Simulation summary

rock-salt PbTe [#225], Re-for-Pb substitution (RePb), 12.5% Re doping by r2SCAN → cell parameter a 6.421 Å, doped-site bond distance d_avg, averaged over the 6 nearest neighbours 2.815 Å, volume change per atom -5.125 %
Cd3Zn4Se7 [#146], In-for-Cd substitution (InCd), on 1 of 6 sublattice sites by r2SCAN → cell parameter a 11.01 Å, cell parameter along the c axis 10.21 Å, doped-site bond distance d_avg, averaged over the 4 nearest neighbours 2.718 Å, volume change per atom 1.448 %
YWN3 [R3c], O substituting for N, 1 in 24 by r2SCAN → cell parameter a 5.581 Å, cell parameter along the c axis 13.75 Å, average nearest-neighbor distance at the doped site 2.104 Å, volume change per atom -0.040 %
K2NbRuO6 [#225] by r2SCAN → cell parameter a 7.859 Å
MnAl [#221], Fe-for-Mn substitution (FeMn), on 1 of 16 sublattice sites by r2SCAN → cell parameter a 3.021 Å, doped-site bond distance d_avg, averaged over the 8 nearest neighbours 2.556 Å, volume change per atom -1.018 %
HgZn3S2Te2 [Cm] by PBEsol → cell parameter a 7.102 Å, b 4.108 Å, cell parameter along the c axis 13.85 Å, mass per unit volume 5.977 g/cm^3, avg. NN distance rNN 2.453 Å, Hg–neighbour distance averaged over the 4 closest atoms 2.743 Å
Mg2HfO4 [#227], N-for-O substitution (NO), 3.12% N doping by r2SCAN → cell parameter a 8.595 Å, doped-site bond distance d_avg, averaged over the 4 nearest neighbours 2.139 Å, volume change per atom 0.458 %
ZrPS [C2/m], Se substituting for S, 1 in 10 by r2SCAN → cell parameter a 6.086 Å, b 12.43 Å, cell parameter along the c axis 3.581 Å, doped-site bond distance d_avg, averaged over the 4 nearest neighbours 2.694 Å, volume change per atom 0.707 %
Ca2MgPd3Sb4 [#115], Sc-for-Ca substitution (ScCa), on 1 of 8 sublattice sites by r2SCAN → cell parameter a 4.389 Å, cell parameter along the c axis 11.94 Å, doped-site bond distance d_avg, averaged over the 16 nearest neighbours 3.516 Å, volume change per atom -0.804 %
AuAl [P-6m2], Ge substituting for Al, 1 in 12 by r2SCAN → cell parameter a 3.941 Å, cell parameter along the c axis 2.782 Å, doped-site bond distance d_avg, averaged over the 8 nearest neighbours 2.728 Å, volume change per atom 0.739 %
Bi2Se3O10 [#15], As-for-Bi substitution (AsBi), on 1 of 4 sublattice sites by HSE06 → cell parameter a 16.58 Å, b 7.643 Å, cell parameter along the c axis 8.187 Å, volume change per atom 0.806 %
mitrofanovite Pt3Te4, Se-for-Te substitution (SeTe) (site 1 of 2), on 1 of 16 sublattice sites by r2SCAN → cell parameter a 3.992 Å, cell parameter along the c axis 36.94 Å, doped-site bond distance d_avg, averaged over the 3 nearest neighbours 2.589 Å, volume change per atom -0.848 %
Hf2TiS5Se [#8] by HSE06+D3 → cell parameter a 13.44 Å, b 3.568 Å, cell parameter along the c axis 8.698 Å, mass per unit volume 5.378 g/cm^3, avg. NN distance rNN 2.485 Å, angle β between the conventional lattice vectors a and c 107.5 °
Hg2SeTe [R3m], Li substituting for Hg (site 1 of 8), 12.5% Li by r2SCAN → cell parameter a 4.471 Å, cell parameter along the c axis 87.78 Å, doped-site bond distance d_avg, averaged over the 4 nearest neighbours 2.616 Å, volume change per atom -2.475 %
Sr2Ti2As2OF2 [I4/mmm] by PBEsol → cell parameter a 4.004 Å, cell parameter along the c axis 19.33 Å; vs experiment: a = 4.049 Å
lacunar spinel V4AlS8 [#216], O-for-S substitution (O_S) (3-fold site), 3.12% O doping by r2SCAN (remark: doubtful: the cells may be in different spin or electronic states, so their differences needn't come from the stated change) → cell parameter a 9.803 Å, doped-site bond distance d_avg, averaged over the 3 nearest neighbours 1.948 Å, volume change per atom 5.378 %